Calculated properties

Pb₇S₂Se₃Te₂ (space group R3m) by r²SCAN => density 6.093 g/cm³, mean distance to the nearest neighbour 2.867 Å, lattice constant a 4.221 Å, lattice constant c 106.3 Å, mean distance from the Pb site to its 4 nearest neighbours 3.040 Å
HfTiO₄ (space group P2/c) by r²SCAN => density 6.328 g/cm³, mean distance to the nearest neighbour 1.948 Å, lattice constant a 5.475 Å, lattice constant b 5.488 Å, lattice constant c 5.749 Å, β of the conventional cell 118.1 °; vs expt.: HfTiO4 (Pbcn): density = 7.21 g/cm³
Au2ZnSiTe4 (space group I-4) by r²SCAN => density 7.093 g/cm³, mean distance to the nearest neighbour 2.615 Å, lattice constant a 6.215 Å, lattice constant c 12.10 Å, mean distance from the Si site to its 4 nearest neighbours 2.561 Å
SrCdC₂N₄ (space group Cmcm) by r²SCAN => density 3.603 g/cm³, mean distance to the nearest neighbour 1.509 Å, lattice constant a 3.788 Å, lattice constant b 20.32 Å, lattice constant c 6.706 Å, mean distance from Cd to its 4 nearest neighbours 2.207 Å
ZnWO4 (space group I41/a) by HSE => density 7.415 g/cm³, mean distance to the nearest neighbour 1.827 Å, lattice constant a 4.787 Å, lattice constant c 12.24 Å, mean distance from the Zn site to its 8 nearest neighbours 2.371 Å; vs expt.: ZnWO4 (wolframite, P2/c): density = 7.872 g/cm³ (298 K, X-ray diffraction)
Hf₂GaSb₃ (space group P4̄m2) by r²SCAN => density 9.911 g/cm³, mean distance to the nearest neighbour 2.900 Å, lattice constant a 3.908 Å, lattice constant c 8.686 Å, mean distance from the Ga site to its 8 nearest neighbours 2.875 Å; vs expt.: a = 3.898, c = 8.627 Å (X-ray powder diffraction)
AuCuAg (space group P3m1) by r²SCAN => density 13.03 g/cm³, mean distance to the nearest neighbour 2.657 Å, lattice constant a 4.420 Å, lattice constant c 2.775 Å, mean distance from the Ag site to its 11 nearest neighbours 2.834 Å
In6AlN6Sb (space group R3m) by GGA-PBEsol => density 6.554 g/cm³, mean distance to the nearest neighbour 2.148 Å, lattice constant a 3.424 Å, lattice constant c 68.98 Å, mean distance from the N site to its 4 nearest neighbours 2.115 Å
Ti₂Ag₃ (space group C2/m) by r²SCAN => density 8.105 g/cm³, mean distance to the nearest neighbour 2.868 Å, lattice constant a 9.130 Å, lattice constant b 4.060 Å, lattice constant c 6.441 Å, β of the conventional cell 134.0 °
Ba3CaZn4Ge4 (space group C2/m) by r²SCAN => density 5.300 g/cm³, mean distance to the nearest neighbour 2.813 Å, lattice constant a 20.35 Å, lattice constant b 4.380 Å, lattice constant c 7.610 Å, β of the conventional cell 111.9 °
Ba₄Cd₄SiGe₃ (space group I4mm) by r²SCAN => density 5.946 g/cm³, mean distance to the nearest neighbour 3.055 Å, lattice constant a 6.630 Å, lattice constant c 15.82 Å, mean distance from the Ba site to its 9 nearest neighbours 3.485 Å
Cs2Rb2HFBr2 (space group P2/m) by r²SCAN => density 3.611 g/cm³, mean distance to the nearest neighbour 3.144 Å, lattice constant a 7.969 Å, lattice constant b 4.640 Å, lattice constant c 8.104 Å, β of the conventional cell 108.9 °
AlIn₃S₈ (space group Cm) by r2SCAN+D3(BJ) => density 3.995 g/cm³, mean distance to the nearest neighbour 2.324 Å, lattice constant a 21.26 Å, lattice constant b 3.671 Å, lattice constant c 6.798 Å, β of the conventional cell 100.3 °
Ag₂SiSeTe₂ (space group Cmc2₁) by r²SCAN => density 5.629 g/cm³, mean distance to the nearest neighbour 2.508 Å, lattice constant a 13.15 Å, lattice constant b 7.513 Å, lattice constant c 6.906 Å, mean distance from the Si site to its 4 nearest neighbours 2.441 Å
Cd₂PbS₂Se (space group P1) by HSE => density 6.418 g/cm³, mean distance to the nearest neighbour 2.620 Å, lattice constant a 4.081 Å, lattice constant b 7.291 Å, lattice constant c 10.68 Å, mean distance from the Pb site to its 2 nearest neighbours 2.895 Å
TiV₄W (space group F4̄3m), ε_biax = -1% in the (001) plane by r²SCAN => density 8.502 g/cm³, mean distance to the nearest neighbour 2.592 Å, shortest distance from Ti to its first shell of neighbours 2.881 Å, longest distance from Ti to its first shell of neighbours 3.023 Å, strain normal to the (001) plane 1.245 %
ZrGeO₄ (space group C2/m) by HSE => density 4.871 g/cm³, mean distance to the nearest neighbour 1.833 Å, lattice constant a 12.13 Å, lattice constant b 3.860 Å, lattice constant c 7.146 Å, β of the conventional cell 111.8 °
IrRuGe4 (space group P4/mmm) by r²SCAN => density 9.444 g/cm³, mean distance to the nearest neighbour 2.549 Å, lattice constant a 4.139 Å, lattice constant c 5.992 Å, mean distance from the Ru site to its 8 nearest neighbours 2.546 Å
LiNbSeO₆ (space group R3) by r²SCAN => density 4.889 g/cm³, mean distance to the nearest neighbour 1.821 Å, lattice constant a 5.008 Å, lattice constant c 12.89 Å, mean distance from the Se site to its 6 nearest neighbours 1.788 Å
Ba₂OsO₆ (space group P3̄m1) by r²SCAN => density 7.243 g/cm³, mean distance to the nearest neighbour 2.075 Å, lattice constant a 5.689 Å, lattice constant c 4.588 Å, mean distance from Ba to its 6 nearest neighbours 2.857 Å
LaMg₄Ge₃ (space group P4/mmm) by r²SCAN => density 4.306 g/cm³, mean distance to the nearest neighbour 2.747 Å, lattice constant a 4.474 Å, lattice constant c 8.746 Å, mean distance from the La site to its 16 nearest neighbours 3.486 Å
La₂Pt₂O₃N (space group Fmmm) by r²SCAN => density 10.38 g/cm³, mean distance to the nearest neighbour 2.204 Å, lattice constant a 6.834 Å, lattice constant b 8.211 Å, lattice constant c 8.325 Å, mean distance from the Pt site to its 4 nearest neighbours 2.067 Å
TiNb5Fe4Pd2 (space group I4/mmm) by r²SCAN => density 9.052 g/cm³, mean distance to the nearest neighbour 2.628 Å, lattice constant a 4.067 Å, lattice constant c 21.04 Å, mean distance from Ti to its 8 nearest neighbours 2.511 Å, mean distance from Nb to its 8 nearest neighbours 2.724 Å
VReP₂ (space group P3̄m1) by r²SCAN => density 9.189 g/cm³, mean distance to the nearest neighbour 2.385 Å, lattice constant a 3.167 Å, lattice constant c 6.223 Å, mean distance from the Re site to its 6 nearest neighbours 2.433 Å